[HSE06 hybrid DFT] cubic cesium lead trichloride: energy of formation = -1.61 eV/atom
[AM05] FeAl2O4 (space group Fd-3m) (remark: in its own antiferromagnetic order): net moment = 0.00 μB/atom
[r2SCAN+rVV10, at 300 K with vibrations] AlSb (aluminum antimonide): volume = 29.4 Å³/atom; vs measured: volume 28.86 Å³/atom (diffraction)
[AM05] A15 niobium-germanium (space group Pm-3n): volume = 16.6 Å³/atom; vs measured: volume 17.25 Å³/atom (diffraction)